Computed values

At the r²SCAN level, Ag4S3O3 (No. 1) (-2% equibiaxial strain in (100)) shows an energy difference ΔE with respect to the unstrained lattice of 3.154 meV atom⁻¹ and a ⟨σ∥⟩ (tension positive) of -1.451 GPa.
According to HSE, Mg3SOSe (No. 9) has an average distance d_avg from S to the 4 nearest atoms of 2.434 Å and an average distance d_avg from O to the 4 nearest atoms of 2.056 Å.
According to evGW0@r2SCAN, Ga3Al2AsSb4 (No. 44) (ε_[010] = +0.75%, uniaxial) has a computed band gap of 1.11 eV.
According to GGA-PBEsol, Hf2VSi2Ge (No. 65) has an average DOS within approximately ±0.2 eV of the Fermi level of 0.734 states/eV per atom, an arithmetic mean of the Voigt and Reuss shear moduli of 40.70 GPa, a VRH Young's modulus of 111.1 GPa, a Poisson's ratio νH in the Hill approximation of 0.365, a longitudinal wave speed cL in a polycrystal of 4.525 km/s and a transverse acoustic velocity vT in polycrystalline form of 2.084 km/s.
At the MACE-MPA-0 (machine-learned potential) level, the iron niobium oxide FeNbO4 (No. 65) (remark: not the ground state; without LO-TO splitting) shows a highest optical phonon frequency at Γ of 741 1/cm. As measured, FeNbO4 (monoclinic, ordered wolframite type, P2/c) has a highest zone-centre phonon of 818 cm⁻¹ (powder, Raman).
According to GGA-PBEsol, NiAl7 (Fm-3m) (remark: without LO-TO splitting) has a highest optical phonon frequency at Γ of 388 1/cm.
According to r²SCAN, Pt4Zn3Al intermetallic (No. 139) has a volume per atom of 14.2 Å³ per atom.
At the AM05 level, C15 TaV2 (No. 227) shows an average DOS within approximately ±0.2 eV of the Fermi level of 1.522 states/eV per atom.
At the GGA-PBEsol level, FeAl (Imma) (+3% biaxial strain in the (001) plane, other dimensions held) shows a minimum optical phonon frequency ω_min at the Γ point (imaginary modes negative) of 154.3 1/cm.
According to r2SCAN-L, Au2Al3 intermetallic (No. 164) has a volume per atom of 17.9 Å³ per atom.
According to r²SCAN, HfSi2GeSe8 (Cmm2) has a volume per atom of 23.1 Å³ per atom.
According to HISS, HfAgZnIn intermetallic (No. 99) (remark: without LO-TO splitting) has a highest optical phonon frequency at Γ of 176 1/cm.